Calculated properties

At the SevenNet-l3i5 (machine-learned potential) level, MgPbSn<sub>4</sub>Se<sub>6</sub> (P2/m, monoclinic) (+3.6% shear strain between [001] and [010]) (remark: without LO-TO splitting) shows an ω<sub>max</sub>(Γ) of 199 cm-1.
At the PBEsol level, MgHfIrAl (F-43m, cubic) shows an elastic stiffness constant C<sub>44</sub> of 113.1 GPa, a Poisson's ratio (Voigt–Reuss–Hill average) of 0.310, a longitudinal sound speed in the polycrystalline material of 4.781 km/s, a polycrystalline shear wave velocity of 2.510 km/s and a Debye temperature from elastic constants of 331.1 K.
According to LDA, ordered Mg<sub>0.25</sub>Hg<sub>0.75</sub>O (Cmmm, orthorhombic) (remark: doubtful: it includes the strain energy of another functional's geometry) has a formation energy per atom of -1.03 eV atom⁻¹.
Experiment gives unstrained LaAlO3 (R-3c) a band gap of 5.6 eV (single crystal, optical measurement). At the PBEsol level, rhombohedral perovskite LaAlO<sub>3</sub> (+2.25% shear strain between [1-100] and [11-20]) shows a calculated smallest direct gap of 3.684 eV.
At the BLYP level, Ti<sub>3</sub>TaIr<sub>2</sub> (Cmmm, orthorhombic) (remark: doubtful: it includes the strain energy of another functional's geometry) shows a formation energy per atom of -0.67 eV atom⁻¹.
According to r2SCAN, Ba2InO3Cl (P4/nmm) (remark: without LO-TO splitting) has an ω<sub>max</sub>(Γ) of 575 cm-1.
According to HSE06, ordered HfPtZn<sub>0.5</sub>Hg<sub>0.5</sub> (C2/m, monoclinic) (-0.8% biaxial strain in the (001) plane) has a calculated band gap of 0.00 eV.
At the LDA level, RhAuCuZn (Pmmm, orthorhombic) (remark: doubtful: it relaxed to a cell whose proportions differ from the given one's by over 8%) shows a volume per atom of 13.3 Å3/atom.